Simulation summary

Calculations on β-MoGe2 in I4/mmm (+4.5% shear strain between [001] and [100]) with HSE12 (remark: without LO-TO splitting) yield a top zone-centre optical mode of 286 1/cm.
Calculations on Ge3S4Te2 in #164 with r2SCAN+rVV10 (remark: without LO-TO splitting) yield a top zone-centre optical mode of 383 1/cm.
Calculations on chalcopyrite SnCdSb2 ((100) in-plane biaxial strain of +1.2%) with PET-MAD-S 1.6+D3(BJ) (machine-learned potential) (remark: without LO-TO splitting) yield a top zone-centre optical mode of 184 1/cm.
Calculations on AlIn3As2Sb2 in #156 (-1% axial strain in the [0001] direction) with PET-OMAD-S (machine-learned potential) (remark: without LO-TO splitting) yield a top zone-centre optical mode of 337 1/cm.
With PET-OMAD-S (machine-learned potential), we obtain for Rb4HCl2Br in #10 (+1% axial strain in the [100] direction) (remark: without LO-TO splitting) a top zone-centre optical mode of 454 1/cm.
Calculations on alpha-quartz germania ((0001) in-plane biaxial strain of +1.5%) with LDA (remark: without LO-TO splitting) yield a top zone-centre optical mode of 869 1/cm. In experiments on unstrained GeO2 (P3121), the highest zone-centre phonon is 960 cm⁻¹ (Raman).
With r²SCAN, we obtain for BiAlZn2O6 in #146 (remark: without LO-TO splitting) a top zone-centre optical mode of 625 1/cm.
Calculations on AlNiMoW in #216 with r²SCAN (remark: without LO-TO splitting) yield a top zone-centre optical mode of 316 1/cm.
With PET-OMAD-S (machine-learned potential), we obtain for Cu3Si2 in #166 ([0001]–[1-100] shear strain: +3.38%) (remark: without LO-TO splitting) a top zone-centre optical mode of 340 1/cm.
Calculations on Cu2NiSc3 in #65 ((001) in-plane biaxial strain of -3%) with r²SCAN (remark: without LO-TO splitting) yield a top zone-centre optical mode of 257 1/cm.
With PET-OMAD-S (machine-learned potential), we obtain for Ti2NbTa3C6 in #156 (remark: without LO-TO splitting) a top zone-centre optical mode of 702 1/cm.
With r2SCAN+D3(BJ), we obtain for ordered HfSe1.5Te0.5 in #156 (remark: without LO-TO splitting) a top zone-centre optical mode of 223 1/cm.
Calculations on Ga2BP3 in P3m1 with PBEsol (remark: without LO-TO splitting) yield a top zone-centre optical mode of 718 1/cm.
Calculations on HgCu2GeTe2SSe in #8 (-1.2% axial strain in the [001] direction) with PBEsol (remark: without LO-TO splitting) yield a top zone-centre optical mode of 315 1/cm.
Calculations on half-Heusler MgCuSb in F-43m with PBEsol (remark: without LO-TO splitting) yield a top zone-centre optical mode of 219 1/cm.
Calculations on AgK2LiO2 in #139 with PET-OMat-S (machine-learned potential) (remark: without LO-TO splitting) yield a top zone-centre optical mode of 790 1/cm.